wurtzite InAs (P63mc) by GFN1-xTB (tight binding) (remark: without LO-TO splitting) -> highest phonon wavenumber at q = 0 (without LO–TO splitting) 232 cm^-1 [expt.: InAs (P63mc): highest zone-centre phonon 217.2 cm⁻¹ (nanostructure, 78 K, Raman scattering)]
rhombohedral BiAsSe2Te (R3m) by DFT (LDA) (remark: without LO-TO splitting) -> highest phonon wavenumber at q = 0 (without LO–TO splitting) 200 cm^-1
tetragonal Pb2ZrTiO6 (I4/m) by DFT-PBE (remark: without LO-TO splitting) -> highest phonon wavenumber at q = 0 (without LO–TO splitting) 761 cm^-1
monoclinic ordered Zr0.5Ti0.5S2 (P2/c) by DFT-r2SCAN (remark: without LO-TO splitting) -> highest phonon wavenumber at q = 0 (without LO–TO splitting) 408 cm^-1